We ran SevenNet-0+D3(BJ) (machine-learned potential) on LaO6Sb2Sc in R3m, No. 160 and found that its frequency of the lowest Γ-point optical mode (negative values denote imaginary frequencies) is -64.11 cm-1.

We ran r2SCAN on KMnO7V2 in P2/c, No. 13 and found that its largest on-site spin moment is 3.710 μ_B.

When BiPSeTe2 in R3m, No. 160 is calculated with PBE+D3(BJ), the crystallographic density Dx is 7.051 g/cc, the average nearest-neighbor distance ⟨dNN⟩ is 2.865 Å, the a is 4.048 Å, the c is 28.59 Å and the average P-site bond length (6 nearest neighbors) is 2.765 Å.

We ran PBEsol on BSc3Sn in Pm-3m, No. 221 (on the lattice of Sc3BPb) and found that its average nearest-neighbor distance ⟨dNN⟩ is 2.507 Å and its average Sn-site bond length (12 nearest neighbors) is 3.274 Å.

When ordered Hf0.5Ti0.5B2 in P6/mmm, No. 191 (+3.6% uniaxial strain along [0001], other dimensions held) is calculated with MACE-MPA-0 (machine-learned potential), the strain-induced change in total energy is 17.86 meV/atom and the uniaxial tensile stress (negative in compression) is 16.08 GPa.

When MgSnO2 in P4mm (at 6 GPa) is calculated with rVV10, the computed smallest valence-to-conduction band gap at the same k-point is 1.513 eV.

We ran PBEsol on hexagonal-diamond germanium in P6_3/mmc, No. 194 (+1% uniaxial strain along [11-20]) and found that its frequency of the lowest Γ-point optical mode (negative values denote imaginary frequencies) is 46.34 cm-1.

When CGe2Si2Zr in Cm, No. 8 is calculated with PBE, the volume per atom is 18.3 Å³/atom.

When GeF2 (germanium(II) fluoride) in P2_12_12_1, No. 19 (+1.5% uniaxial strain along [001]) is calculated with rev-vdW-DF2, the electron effective mass is 1.19 m_e.

We ran PET-MAD-S 1.6 (machine-learned potential) on S2Sn3Te in P-3m1, No. 164 and found that its frequency of the lowest Γ-point optical mode (negative values denote imaginary frequencies) is -66.39 cm-1.

When Ta2WMoSe8 in Pmm2 (+1.2% biaxial strain in the (010) plane) is calculated with PBE+D3(BJ), the a is 3.392 Å, the lattice parameter b is 12.56 Å, the c is 5.884 Å, the crystallographic density Dx is 8.436 g/cc, the average nearest-neighbor distance ⟨dNN⟩ is 2.560 Å and the smallest first-neighbour distance of tantalum is 2.580 Å.

When ordered InP0.75As0.25 in Pm, No. 6 is calculated with LDA (remark: doubtful: the gap is so narrow that the bands may be crossed or inverted), the computed smallest valence-to-conduction band gap at the same k-point is 0.109 eV.

When Mn4NiZn5 in Cmmm, No. 65 (+3% biaxial strain in the (001) plane) is calculated with PBEsol, the net magnetic moment μ is 1.15 μB/atom.

We ran r2SCAN on an atomically thin sheet of BrMoTe4 (+1% uniaxial strain in its plane, at right angles to a shortest lattice vector) (remark: without LO-TO splitting) and found that its highest optical phonon frequency at Γ is 280 cm-1.

We ran MACE-MPA-0 (machine-learned potential) on MnS6Ta3 in P6_3/mcm, No. 193 (remark: without LO-TO splitting) and found that its highest optical phonon frequency at Γ is 355 cm-1.

When Ga4N3Sb in P3m1 (at 0.5 GPa) is calculated with LDA, the computed band gap is 0.00 eV.

In experiments on TiSi2 (Fddd), the volume is 14.14 Å³/atom (diffraction). We ran PBE on TiSi2 (titanium disilicide) in Fm-3m, No. 225 and found that its volume per atom is 17.6 Å³/atom.

We ran PET-OMat-S (machine-learned potential) on ordered NiGe0.25Si0.75 in Pm, No. 6 and found that its frequency of the lowest Γ-point optical mode (negative values denote imaginary frequencies) is 137.6 cm-1.

When GeO3Si in R-3, No. 148 is calculated with GW (G0W0@PBE), the computed smallest valence-to-conduction band gap at the same k-point is 5.366 eV.

As measured, NbC (Fm-3m) has a formation enthalpy of -140.45 kJ/mol (298 K). When rock-salt columbium carbide is calculated with LAK (remark: doubtful: it includes the strain energy of another functional's geometry), the enthalpy of formation is -0.62 eV/atom.

We ran PBE+D3(BJ) on AsIMo in R3m, No. 160 (+1% uniaxial strain along [1-100]) and found that its density of electronic states g(E) within roughly 0.2 eV on either side of the Fermi level is 0.241 states/eV per atom, its Fermi-surface average of vF is 3.503 10⁵ m/s, its strain-induced change in total energy is 0.808 meV/atom and its uniaxial tensile stress (negative in compression) is 1.290 GPa.

We ran PBE on ordered In1.5Al0.5O3 in R3, No. 146 (+1.2% biaxial strain in the (0001) plane) and found that its volume per atom is 12.1 Å³/atom.

We ran PBEsol on As2VY in P4/mmm, No. 123 and found that its a is 3.863 Å, its c is 5.431 Å, its crystallographic density Dx is 5.937 g/cc, its average nearest-neighbor distance ⟨dNN⟩ is 2.716 Å, its smallest first-neighbour distance of yttrium is 2.716 Å and its largest Y–ligand distance in the first coordination shell is 2.731 Å.

We ran HSEsol on Ba2FeHgS4 in P4/mmm, No. 123 (-1% biaxial strain in the (110) plane) and found that its computed band gap is 0.00 eV.